With r2SCAN meta-GGA, we obtain for hexagonal HfZnNiAl [P63mc, No. 186] a resistivity from phonons at 300 K (in the basal plane) of 54.11 μΩ cm, a resistivity from phonons at 300 K (along c) of 62.58 μΩ cm, an electron-phonon coupling constant λ of 0.517 and an electrons' mean free path at 300 K of 4.196 nm. With SevenNet-l3i5 (machine-learned potential), we obtain for tetragonal SrHfPt2 [P4/mmm, No. 123] (remark: without LO-TO splitting) a highest zone-center phonon of 164 cm⁻¹. Calculations on tetragonal GaAlN2 [P4/nmm, No. 129] (under 8 GPa pressure) with rVV10 yield a volume of 9 Å³ per atom. Calculations on orthorhombic ZrTi3Pb2O4 [Amm2, No. 38] with r2SCAN meta-GGA yield a formation energy of -2.1 eV per atom. With r2SCAN meta-GGA, we obtain for CaZnOS [P63mc] (+0.75% uniaxial strain along [11-20]) an energy relative to the unstrained cell of 0.317 meV/atom and a uniaxial stress, positive in tension of 0.780 GPa. With r2SCAN+SOC, we obtain for triclinic SrCa3N4H2 [P1, No. 1] (remark: doubtful: it includes the strain energy of another functional's geometry) a formation energy of -0.7 eV per atom. With DFT-LDA, we obtain for rhombohedral MgBiO3 [R-3, No. 148] a hole mass (harmonic mean over directions) of 1.793 m_e. With DFT (PBEsol), we obtain for In2BiSe [R-3m] a lowest optical phonon at the zone centre (negative if imaginary) of 77.31 cm⁻¹. With MS2, we obtain for cubic Mg3ZnO4 [Pm-3m, No. 221] (remark: doubtful: it includes the strain energy of another functional's geometry) a formation energy of -2.4 eV per atom. With GFN1-xTB (tight binding), we obtain for zinc blende BP (+2% axial strain along [110] at fixed cross-section) a calculated smallest direct gap of 2.893 eV. Experimentally, BP (F-43m) has a smallest direct gap of 4.25 eV (film, photo- and electroreflectance). With r2SCAN meta-GGA, we obtain for rhombohedral PbCd5Te6 [R3, No. 146] a hole mass (harmonic mean over directions) of 0.748 m_e. Calculations on hexagonal Ti4AgInN2 [P-6m2, No. 187] with DFT (PBEsol) yield a bulk modulus of 152 GPa. With DFT (PBEsol), we obtain for tetragonal VAu [P4/nmm, No. 129] (cell parameters taken from TiAu) a mean distance to the nearest neighbour of 2.730 Å and a mean distance from the V site to its 14 nearest neighbours of 2.934 Å. Calculations on tetragonal Bi2OS2 [P4/nmm, No. 129] (biaxial ε_∥ = +1%, (001) plane) with PET-MAD-S 1.6+D3(BJ) (machine-learned potential) yield a volume of 22 Å³ per atom. With HSE06 hybrid DFT, we obtain for cubic MgHfPd2 [Fm-3m, No. 225] (biaxial ε_∥ = +3%, (111) plane) a volume of 18 Å³ per atom. Calculations on cubic CoPtSi [F-43m, No. 216] (cell parameters taken from IrPtSi) with r2SCAN meta-GGA (remark: without LO-TO splitting) yield a highest zone-center phonon of 320 cm⁻¹.